When Sr2HfSnO6 (space group #83) (at 4 GPa) is calculated with RPBE, the computed electronic band gap is 3.3 eV. We ran optB88-vdW on NaGaSSe (space group #160) and found that its computed electronic band gap is 0.0 eV. We ran PBEsol on Zn2SiO4 (space group I-42d) (+2.4% uniaxial strain along [001]) and found that its average lateral strain is -1.003 %. When cubic ZnTe is calculated with rSCAN, the atomic volume is 28 Å3/atom. Experiment gives it a volume of 28.22 Å³/atom (diffraction). When LaZrFe4Si4 (space group #12) is calculated with PBE, the formation energy per atom is -0.6 eV atom⁻¹. When CdZnSeTe (space group #25) (-1.6% biaxial strain in the (100) plane) is calculated with SevenNet-l3i5+D3(BJ) (machine-learned potential), the atomic volume is 28 Å3/atom. We ran PBE on In2AlN3 (space group #36) (-1.6% biaxial strain in the (100) plane) and found that its cell parameter a is 10.43 Å, its lattice constant b is 5.833 Å, its c lattice constant is 5.416 Å, its D_calc is 6.020 g cm⁻³, its average nearest-neighbor distance ⟨dNN⟩ is 1.988 Å and its shortest In–neighbor distance in the first coordination shell is 2.170 Å. When RuRh (space group #10) (+2.25% biaxial strain in the (010) plane, other dimensions held) is calculated with rev-vdW-DF2 (remark: doubtful: it includes the strain energy of another functional's geometry), the strain energy Es is 45.35 meV atom⁻¹. When TaNbN2 (space group #187) (-1.5% biaxial strain in the (0001) plane) is calculated with PBEsol, the lattice strain Δd/d0 of the (0001) planes is 0.851 %. We ran mBJ on BaSr2Hf3O9 (space group #123) and found that its computed electronic band gap is 5.2 eV. We ran PBEsol on SiO2 (space group #5) (+1.5% biaxial strain in the (001) plane) (remark: doubtful) and found that its harmonic average of the effective mass of holes over crystal directions is 4.589 m_0. We ran HSE06@PBE on Pb3Zr2SnO9 (space group #123) (at 4 GPa) and found that its computed minimum direct band gap is 3.732 eV.